When Ag5Li3 (P4/mmm) is calculated with PET-MAD-S 1.6 (machine-learned potential), the V/N is 17.7 Å³/atom. When NdPd2Sn2 (I4/mmm) (-1% uniaxial strain parallel to [100]) is calculated with DFT (PBEsol), the V/N is 22.2 Å³/atom. When PdCoAu6 (I4/mmm) is calculated with PET-OMat-S (machine-learned potential), the V/N is 16.9 Å³/atom. When Ga2PAs (P-3m1) is calculated with GFN1-xTB (tight binding), the V/N is 19.3 Å³/atom. We ran DFT (PBEsol) on Y4SnN5 (I4/m) and found that its V/N is 14.3 Å³/atom. When InGaAl2P4 (R3m) is calculated with AM05, the V/N is 21.9 Å³/atom. When Hf5Ge3 (P63/mcm) (at 16 GPa) is calculated with DFT (r2SCAN), the V/N is 17.2 Å³/atom. In experiments on unstrained Mg2PN3 (Cmc21), the volume is 10.87 Å³/atom (diffraction). When wurtzite-derived Mg2PN3 (+2.4% isotropic strain within the (100) plane) is calculated with MACE-MPA-0 (machine-learned potential), the V/N is 11.4 Å³/atom. When Cs4Ag2PAs (Amm2) (+1.6% biaxial strain in the (100) plane) is calculated with PET-MAD-S 1.6 (machine-learned potential), the V/N is 36.6 Å³/atom. When CuGa2Te4 (C2) is calculated with MACE-MPA-0 (machine-learned potential), the V/N is 30.6 Å³/atom. When ordered AlP0.2Sb0.8 (I-4) (at 4.5 GPa) is calculated with hybrid DFT (HSE06), the V/N is 25.6 Å³/atom. We ran DFT-LDA on C34H24Te2 (C2/c) and found that its V/N is 9.5 Å³/atom. We ran DFT (r2SCAN) on NaInO2 (R-3m) (-0.8% uniaxial strain parallel to [1-100]) and found that its V/N is 12.3 Å³/atom. When CsVCl6 (F-43m) is calculated with DFT-LDA, the V/N is 25.9 Å³/atom. Experiment gives Tl2MnSnTe4 (I-42m) a volume of 31.72 Å³/atom (175 K, diffraction). We ran GAM on Tl2MnSnTe4 (I-42m) and found that its V/N is 38.2 Å³/atom. We ran DFT (r2SCAN) on Hg2GeTe4 (I-42m) and found that its V/N is 35.2 Å³/atom.